Simulation summary

Calculations on SrAuAs (No. 194) with DFT-r2SCAN yield a volume of 25 Å³/atom.
With DFT-r2SCAN, we obtain for La2ScSnC (P4/mmm) a volume of 25 Å³/atom.
With DFT-r2SCAN, we obtain for Ni2Rh (No. 71) a volume of 12 Å³/atom.
With r2SCAN+U, we obtain for Ruddlesden-Popper Nd4Ni3O10 (No. 14) a volume of 12 Å³/atom. When Nd4Ni3O10 (P21/c) is measured, the volume is 11.81 Å³/atom (diffraction).
Calculations on NaBaAg2Te4 (No. 107) with r2SCAN+rVV10 yield a volume of 29 Å³/atom.
Calculations on FeNiP (P4/nmm) with DFT-r2SCAN yield a volume of 11 Å³/atom.
With r2SCAN+rVV10, we obtain for AgAuSnSe4 (Imma) a volume of 25 Å³/atom.
Calculations on CsZnO (No. 71) with r2SCAN+rVV10 yield a volume of 27 Å³/atom.
Calculations on C2H8Cl6CuNZr (No. 14) with r2SCAN+rVV10 yield a volume of 15 Å³/atom. In the lab, C2H8Cl6CuNZr (P21/c) shows a volume of 15.15 Å³/atom (293 K, diffraction).
Calculations on CaO (Cmcm) with DFT-r2SCAN yield a volume of 15 Å³/atom. In the lab, CaO (Fm-3m) shows a volume of 13.92 Å³/atom (300 K, diffraction).
With DFT-r2SCAN, we obtain for Sr2Zn2Ga (No. 15) a volume of 26 Å³/atom.
Calculations on In3IBr2 (No. 139) with r2SCAN+rVV10 yield a volume of 37 Å³/atom.